Calculated properties

At the PBEsol level, Be3Te2S [Cc] shows an average volume per atom of 19.2 Å3/atom. According to PBEsol, the (001) face of scandium gallium nitride (Sc2GaN3) [I4/mmm] (19.7 Å thick layer) has a mean nearest-neighbor separation of 2.129 Å, a separation of the film's two opposite outermost atomic planes of 17.38 Å and a minimum atomic pair distance r_min of 2.087 Å. At the LDA level, N_O (next to 2 Cr and 1 Mn) in chromium manganese oxide (CrMnO4) [P2_1/m] (x_N = 12.5%) shows a total magnetization of the cell of 9 μB and a maximum atom-resolved spin moment of 2.660 μB. According to PBEsol, the Fe-Co compound Fe3Co [P4/mmm] has an electronic density of states near the Fermi level (within about 0.4 eV) of 0.667 states/eV per atom, a spin polarisation near the Fermi level of -5.83 % and a maximum atom-resolved spin moment of 2.632 μB. At the PBEsol level, Hf2Au [I4/mmm] shows a heat of formation of -0.46 eV atom⁻¹. According to PBEsol, the (11-20) face of Li-In-Ga compound Li3InGa [R3m] (9.0 Å thick layer) has a surface energy per unit area of 0.77 J/m^2. At the EAM (force field) level, FeCoPdNi [Pmmm] shows a K_0 of 155 GPa. At the PBEsol level, Cd_Al in magnesium aluminum boride (MgAlB4) [Immm] (1-in-4 replacement) shows an electronic density of states near the Fermi level (within about 0.4 eV) of 0.169 states/eV per atom. According to PBE, the (0001) surface of beta-Ge3N4 [P63/m] (6.2 Å film) has an ionisation energy of 6.19 eV. At the PBE level, indium gallium aluminum antimonide (InGa2Al2Sb5) [R3m] shows a cell length a of 4.460 Å, a cell length c of 54.63 Å, a density ρ of 4.855 g/cc, a mean nearest-neighbor separation of 2.708 Å and a minimum atomic pair distance r_min of 2.687 Å. According to PBE, a (110)-oriented B2 PdMg surface (11.3 Å thick layer) has a mean nearest-neighbor separation of 2.719 Å, a separation of the film's two opposite outermost atomic planes of 9.188 Å and a minimum atomic pair distance r_min of 2.663 Å. At the PBEsol level, Ga4P3N [P-43m] shows a formation energy referenced to the F-43m phases of GaP and GaN of 153.2 meV per atom. At the r2SCAN level, Bi substituting for Ti in Na2TiMoO6 [R3] (1 in 4) (remark: doubtful) shows a total magnetization of the cell of 0.481 μB and a maximum atom-resolved spin moment of 0.066 μB. At the r²SCAN+rVV10 level, a 2D form of ordered GeSe0.5Te0.5 [P2_1/m] (2 layers thick) shows a mean nearest-neighbor separation of 2.629 Å, a thickness between the outermost atoms of 9.118 Å and a mean layer spacing of 6.058 Å. According to PET-OMAD-S (machine-learned potential), ZrTiGe2Si2 [F222] has a K_0 of 120 GPa. According to PET-OMAD-S (machine-learned potential), Pb_In in indium lithium oxide (InLiO) [Cmmm] (-0.8% biaxial strain in the (110) plane (indexed on the ordered cell), 1 in 8) has a substitutional energy of 0.42 eV. At the r2SCAN level, NiCu9 [P-6m2] shows an electronic density of states near the Fermi level (within about 0.4 eV) of 0.417 states/eV per atom, a spin polarisation near the Fermi level of -14.67 % and a maximum atom-resolved spin moment of 0.308 μB. According to PBEsol, a (010)-oriented ordered NbAs0.5P0.5 surface [Pc] (14.5 Å thick layer) has an electron affinity (EA) of 3.97 eV. According to PBE+D3(BJ), Sn_Sb in ordered AlP0.5Sb0.5 [P-4m2] (1-in-8 replacement) (remark: doubtful) has a substitutional energy of 1.30 eV. According to PET-MAD-S 1.6+D3(BJ) (machine-learned potential), Bi2Sb2STe2Se3 [Cm] has an isotropic shear modulus μ (Hill approximation) of 17.64 GPa, a Young's modulus (Voigt–Reuss–Hill average) of 44.74 GPa, a Γ-point frequency of the computational cell's topmost phonon branch of 194.8 cm^-1, a formation energy referenced to the C2/m phases of Bi2Sb2STe5 and Bi2Sb2SSe5 of -10.30 meV per atom, an isotropic Poisson ratio (VRH) of 0.268 and a polycrystalline longitudinal sound velocity of 2.885 km/s. According to PET-MAD-S 1.6 (machine-learned potential), FeSi-type osmium monosilicide [P2_13] has a heat of formation of -0.36 eV atom⁻¹. Measurements on it find a formation enthalpy of -65.2 kJ/mol (298 K). At the LDA level, a neutral O vacancy (6-fold site) in hexagonal La2O3 [P-3m1] (under +1.5% of biaxial strain in the (0001) plane, 30-atom cell, La-rich) (remark: doubtful: it includes the strain energy of another functional's geometry) shows an energy of formation of 0.54 eV. At the PET-OMat-S (machine-learned potential) level, a (001)-oriented orthorhombic platinum silicide surface [Pnma] (12.0 Å thick layer) shows a surface energy per unit area of 1.38 J/m^2. According to r2SCAN, cobalt titanate [R-3] has an average volume per atom of 10.2 Å3/atom. Experimentally, CoTiO3 (R-3) has a volume of 10.27 Å³/atom (diffraction).